| Formula | Symmetry | Case | Functional | Remark | Result | expt. |
|---|---|---|---|---|---|---|
| Sc4Co3Zn | P4/mmm | Al substituting for Zn, 1 in 4 | r²SCAN+rVV10 | - | density of states within about 0.4 eV of the Fermi energy 0.492 states/eV per atom; spin polarisation near the Fermi level 15.96 %; highest spin magnetic moment among all atomic sites 1.258 Bohr magnetons | - |
| MoLa6O12 | No. 148 | P_O defect (next to 4 La), 1/24 substitution | HSE | doubtful: two programs disagree under PBEsol | highest spin magnetic moment among all atomic sites 0.579 Bohr magnetons | - |
| MgCu2SiS4 | Pmn21 | Pt substituting for Cu, 6.25% Pt | HSE | - | computed maximum bandgap in the neighbourhood of the Fermi energy 1.759 eV; computed ε(lowest unoccupied) − ε(highest occupied) 1.191 eV; M_tot per cell 1 Bohr magnetons; highest spin magnetic moment among all atomic sites 0.402 Bohr magnetons | undoped MgCu2SiS4 (Pmn21): band gap = 3.2 eV (powder, UV/Vis/NIR diffuse reflectance) |
| AlTaNbW5 | Pm | - | MACE-MPA-0 (machine-learned potential) | - | atomic volume 16.3 Å³ per atom | - |
| CdZn3Se4 | No. 38 | - | HSE | - | computed band gap Eg 2.10 eV | CdZn3Se4 (alloy, F-43m): band gap = 2.46 eV (film, 15 K, photoluminescence) |
| La2Ca3(11-20) | No. 166 | d_slab = 7.5 Å | HISS | - | density of states within about 0.2 eV of the Fermi energy 1.007 states/eV per atom | - |
| Ti3TaIn2 | P4/mmm | - | r²SCAN | - | a 3.315 Å; unit cell dimension c 10.12 Å | - |
| SrHfPt | P4/nmm | (100) surface, 4.7 Å film | r²SCAN+SOC | - | WF 2.36 eV | - |
| β-KP2SbSe6 | No. 4 | Se_Sb (q = 0) defect, 40-atom supercell, referenced to the pure elements | r²SCAN+D3(BJ) | doubtful: it includes the strain energy of another functional's geometry | ΔEf 1.86 eV | - |
| NbHfAlO6(100) | No. 102 | d_slab = 9.3 Å | HISS+SOC | - | computed lowest direct band-gap energy E_dir 5.073 eV | - |
| Mg2Pd5Ag4Au | Cm | - | vdW-DF-C09 | doubtful: it includes the strain energy of another functional's geometry | ΔEf -0.28 eV atom⁻¹ | - |
| TaZrK2O6 | No. 225 | V_Zr (q = 0) defect, cell size N_atoms = 40 | r²SCAN | - | average outward relaxation of the first-neighbor shell around the defect 0.075 Å; maximum change in position of a host atom 0.167 Å | - |
| Fe2IrAl3 | P4/mmm | (110) surface, 4.1 Å film | PBEsol+DMFT | - | computed band gap Eg 0.00 eV | - |
| Ti3Sb | Pm-3m | (111) surface, 9.5 Å film | GGA-PBEsol | - | WF 4.17 eV | - |
| NaO | P63/mmc | (11-20) surface, 7.4 Å film | r²SCAN+D4 | - | E_vac − E_VBM 3.08 eV | - |
| Bi6Ca8Sr(10-11) | No. 148 | d_slab = 14.8 Å | HISS+SOC | - | electron affinity χ 2.70 eV | - |
| Al2Mg2Se3Te2 | No. 164 | nanosheet, 2 ML | LDA | - | E_vac − E_VBM 5.05 eV | - |
| rock-salt TaC | No. 225 | Rh_Ta defect, 1/16 substitution | vdW-DF-cx | - | density of states within about 0.4 eV of the Fermi energy 0.367 states/eV per atom | - |
| Ir6FeW | No. 123 | Au_Ir defect (site 2 of 2), 1/24 substitution | HSE | - | density of states within about 0.4 eV of the Fermi energy 0.360 states/eV per atom; M_tot per cell 0.000 Bohr magnetons; highest spin magnetic moment among all atomic sites 3.749 Bohr magnetons | - |
| Al4La3Ge2(010) | No. 12 | d_slab = 6.5 Å | HSE | doubtful: it includes the strain energy of another functional's geometry | surface formation energy 1.20 J/m2 | - |
| ZnTe | No. 181 | Sc_Zn defect, 1/12 substitution | RS-DDH | - | computed maximum bandgap in the neighbourhood of the Fermi energy 0.960 eV; computed ε(lowest unoccupied) − ε(highest occupied) 0.000 eV | undoped ZnTe (phase not stated): band gap = 2.26 eV (300 K, direct; zincblende and wurtzite not distinguished) |
| Al3GaN4 | No. 121 | V_Al (q = 0) defect (site 1 of 2), cell size N_atoms = 40 | r²SCAN | - | computed maximum bandgap in the neighbourhood of the Fermi energy 2.558 eV; computed ε(lowest unoccupied) − ε(highest occupied) 0.945 eV | Al0.75Ga0.25N (alloy, wurtzite, P63mc): band gap = 5.25 eV (film, 300 K, deep-UV photoluminescence) |
| Pt4TiSe10 | No. 164 | Se_Pt (q = 0) defect (site 2 of 2), 45-atom supercell, referenced to the pure elements | PET-OMat-S (machine-learned potential) | doubtful: it includes the strain energy of another functional's geometry | ΔEf 1.88 eV | - |
| TaCa3N3(001) | No. 63 | d_slab = 5.1 Å | r²SCAN | - | surface formation energy 0.79 J/m2 | - |